DFT results

Formula; Symmetry; Case; Functional; Remark; Result; observed
FeAlSi2; Cmcm; +4.5% uniaxial strain along [001]; PBEsol+DMFT; -; "largest paramagnetic-state d-shell local moment at long times 0.137 Bohr magnetons; maximum equal-time d-shell moment 1.584 Bohr magnetons; ratio of the quasiparticle effective mass to the band mass 1.177"; -
Hg4Zn3Se2Te5; R3m; -; BLYP; doubtful: it includes the strain energy of another functional's geometry; enthalpy of formation -0.39 eV atom⁻¹; -
BeZn₂Se₂Te; P3m1, #156; -; HSE06; -; volume per atom 22.9 Å³/atom; -
Al2SeSCl2; Pm; +2.4% uniaxial strain along [010], other dimensions held; r²SCAN+D3(BJ); -; "hole effective mass (harmonic mean over directions) 1.534 m_0; median optical excitation energy 8.047 eV; ΔE vs. the undeformed cell 3.433 meV per atom; σ_uniaxial (tensile > 0) 1.964 GPa"; -
CuAgCdSiSe2Te2; Ama2; -; PBEsol; -; enthalpy of formation -0.20 eV atom⁻¹; -
C6H10N2O4; Ibam; at 8 GPa; rVV10; -; me* 2.20 m_0; -
GeN; Pnnm, #58; -; r2SCAN; -; volume per atom 14.6 Å³/atom; -
CuBi2PtO6; R3; -; PBEsol; -; magnetization M 0.10 Bohr magnetons per atom; -
L21 HfCo₂Sn; -; -; LDA; -; magnetization M 0.29 Bohr magnetons per atom; saturation moment per atom = 0.388 μB (at 4.2 or 5 K)
Ni2W2S3Se5; P3m1; on the lattice of Sn2W2S3Se5; HSE06; -; theoretical band-gap energy 0.00 eV; -
Ga₂AlNSb₂; P3m1, #156; -; SevenNet-0 (machine-learned potential); -; enthalpy of formation 0.05 eV atom⁻¹; -
C₁₂H₁₄Ru; P2₁2₁2₁, #19; at 4.5 GPa; HSE06+D3(BJ); doubtful: the cell isn't fully relaxed; theoretical minimum direct band gap 4.084 eV; -
TiSi₄C₅; R3m, #160; -1% uniaxial strain along [1-100]; GFN1-xTB (tight binding); -; "hole effective mass (harmonic mean over directions) 1.324 m_0; ΔE vs. the undeformed cell 1.097 meV per atom; σ_uniaxial (tensile > 0) -3.091 GPa"; -
Ga₂AlN₃; P3m1, #156; -; G0W0+BSE; -; n(589 nm) with excitonic effects 2.219; -
Cu₂GeSe₃ (copper germanium selenide); Cc, #9; +3.6% shear strain between [100] and [010]; HSE06; -; theoretical band-gap energy 0.49 eV; unstrained Cu2GeSe3 (Cc): band gap = 0.81 eV (300 K, optical absorption edge)
AuCu2Ag; P4/mmm; -; HSE06; -; "DOS within ~0.2 eV of EF 0.222 states/eV per atom; ⟨vF⟩ 10.17 10⁵ m/s; GH 31.51 GPa; modulus of elasticity (Hill average) 86.96 GPa; elastic modulus C11 161.4 GPa; elastic modulus C12 87.00 GPa"; -
Sc₄Sb₂PS; P4/mmm, #123; -; HSE06; -; lowest ω_opt(Γ) (< 0 if imaginary) 68.99 cm^-1; -
21R-silicon carbide; -; -; GFN1-xTB (tight binding); -; hole effective mass (harmonic mean over directions) 0.885 m_0; SiC (α, P63mc): hole mass = 1 m_e (weighted average)
CsScS2; P63/mmc; -; r²SCAN+SOC; -; me* 0.58 m_0; -
GeHfO₃; Pm-3m, #221; at 3 GPa; TASK; -; me* 0.32 m_0; -
Co₇In; Fm-3m, #225; -; PBEsol; doubtful: two programs disagree under PBEsol; ν_VRH 0.327; -
Pd9NiAg2; P4/mmm; -; PBEsol; -; volume per atom 14.5 Å³/atom; -
RbMgAuTe₂; I-4m2, #119; -; WC; -; theoretical minimum direct band gap 0.819 eV; -
ordered Tl₂S₀.₅Se₀.₅; C2/m, #12; -; rVV10; -; bulk modulus B0 23 GPa; -
MnRhCoGe; F-43m, #216; +2% uniaxial strain along [111]; PBEsol+DMFT; -; "largest paramagnetic-state d-shell local moment at long times 3.656 Bohr magnetons; maximum equal-time d-shell moment 3.794 Bohr magnetons"; -
CdSbTe₂Cl; C2/m, #12; -; MACE-MPA-0 (machine-learned potential); without LO-TO splitting; highest Γ-point phonon frequency 188 cm^-1; -
VMoP₂; P-6m2, #187; -; r2SCAN; -; "density 6.254 g/cc; average distance from each atom to its closest neighbor 2.407 angstrom; cell length a 3.186 angstrom; lattice parameter c 25.23 angstrom"; -
O3-type sodium cobalt oxide; -; +1% uniaxial strain along [1-100]; PET-OMat-S (machine-learned potential); -; "ΔE vs. the undeformed cell 0.802 meV per atom; σ_uniaxial (tensile > 0) 2.667 GPa"; -
YPd₅Te; P4/mmm, #123; -; MACE-MPA-0 (machine-learned potential); -; "elastic modulus C44 41.89 GPa; ν_VRH 0.361; longitudinal wave speed cL in a polycrystal 4.124 km s⁻¹; aggregate shear-wave velocity VS 1.923 km s⁻¹; Debye temperature from elastic constants 242.8 K"; -
phi-AgIn₂; I4/mcm, #140; -; vdW-DF3-opt1; -; theoretical band-gap energy 0.00 eV; band gap = 0 eV (C16, a metal, no gap)
TaAg2; P6422; -; rev-vdW-DF2; -; DOS within ~0.2 eV of EF 0.622 states/eV per atom; -
hexagonal SrNiO3; P63/mmc; -; PET-OMat-S+D3(BJ) (machine-learned potential); doubtful: the cell is unstable against strain in DFT; "elastic modulus C11 186.5 GPa; elastic modulus C12 63.91 GPa; elastic modulus C13 38.16 GPa; elastic modulus C33 251.2 GPa; elastic modulus C44 -11.75 GPa"; -